{"formula": "AgAuSn2Te4", "sg": "P2/m, No. 10", "xc": "r²SCAN+rVV10", "average interband dielectric loss factor ε″ over the 800–2500 nm band": 18}
{"formula": "Y3Pt4Ga4", "sg": "Immm", "xc": "r2SCAN", "unscreened free-carrier plasma energy ħω_p [eV]": 4.05, "unscreened plasma energy (minimum over polarisation directions) [eV]": 3.48, "ħω of the lowest plasmon [eV]": 14.27, "localized surface plasmon resonance quality factor −ε1/ε2 at 633 nm": 0.31, "solar absorptance of an opaque sample [%]": 39, "luminous transmittance of a 10 nm thick film [%]": 33}
{"formula": "Tl3Sc3TiSe8", "sg": "R-3m", "xc": "r²SCAN+rVV10", "Tl 6s PDOS per atom integrated over occupied states": 1.9, "Tl 6s-band center vs. VBM (occupied states) [eV]": -5.22, "Tl 6p PDOS per atom integrated over occupied states": 1.0, "Sc 3d PDOS per atom integrated over occupied states": 1.6, "Ti 3d PDOS per atom integrated over occupied states": 2.5, "Ti 3d-band center vs. VBM (occupied states) [eV]": -3.16}
{"formula": "C14H12CoN8", "sg": "P-1, No. 2", "xc": "r²SCAN+rVV10", "volume magnetization μ0M [T]": 0.10}
{"formula": "NdRuGe", "sg": "P4/nmm, No. 129", "xc": "r2SCAN", "minimum Ru–Ge interatomic distance [Å]": 2.52, "minimum Nd–Ru interatomic distance [Å]": 3.03}
{"formula": "ScTaSn", "sg": "P4/nmm, No. 129", "xc": "r2SCAN", "unscreened free-carrier plasma energy ħω_p [eV]": 3.24, "unscreened plasma energy (minimum over polarisation directions) [eV]": 2.25, "ħω of the lowest plasmon [eV]": 16.39, "solar absorptance of an opaque sample [%]": 47, "luminous transmittance of a 10 nm thick film [%]": 23, "hyperbolic bandwidth [eV]": 0.00}
{"formula": "BaY2Rh9", "sg": "R-3m, No. 166", "xc": "r2SCAN", "formation energy [eV atom⁻¹]": -0.42}
{"formula": "Cs3TaTe2S2", "sg": "Fmm2, No. 42", "xc": "r²SCAN+rVV10", "VB1–VB2 splitting [eV]": 0.08}
{"formula": "Ag2CdBr2Cl2", "sg": "Pmn2_1, No. 31", "xc": "r²SCAN+rVV10 shifted to the HSE06 gap", "refractive index extrapolated to infinite wavelength": 1.93, "electronic dielectric constant": 3.71, "refractive index at a wavelength of 589 nm": 1.98, "birefringence Δn at long wavelengths": 0.075, "Δn(589 nm)": 0.091, "νd": 19}
{"formula": "Na3(CO3)Cl", "sg": "R-3c, No. 167", "xc": "r2SCAN", "V/N [Å³ per atom]": 14.2}
{"formula": "C22H24N4O10", "sg": "P-1, No. 2", "xc": "r²SCAN+rVV10", "hole eff. mass (2° from a) [mₑ]": 6.3}
{"formula": "Cu3Al2(SeO3)6", "sg": "P21/c", "xc": "r2SCAN", "effective electron mass in the c direction [mₑ]": 30, "me* along b [mₑ]": 35}
{"formula": "SbSe2", "sg": "C2/m, No. 12", "xc": "r²SCAN+rVV10", "b-axis hole effective mass [mₑ]": 0.27, "hole mass 7° off the ab-plane normal [mₑ]": 0.47, "hole eff. mass (7° from a) [mₑ]": 2.0}
{"formula": "AgAu12In6", "sg": "P-1", "xc": "r2SCAN", "average QTAIM atomic volume of Ag [Å³]": 15.3, "average QTAIM atomic volume of Au [Å³]": 21.2, "average QTAIM atomic volume of In [Å³]": 18.3}
{"formula": "CaCu2In", "sg": "Pnma, No. 62", "xc": "r2SCAN", "ε″ (interband, 3 eV)": 7.9, "ε″ (interband, 5 eV)": 4.9}
{"formula": "La3OsO7", "sg": "Cmcm, No. 63", "experimental value": "ordered moment 1.7 μB (for Os, at 5 K, by neutron diffraction, on a powder)", "xc": "r2SCAN", "highest spin moment in any atom-centred sphere [μB]": 1.31, "energy difference E_non-AM − EAM between the most stable non-altermagnetic and altermagnetic orders [meV per magnetic atom]": -2.4}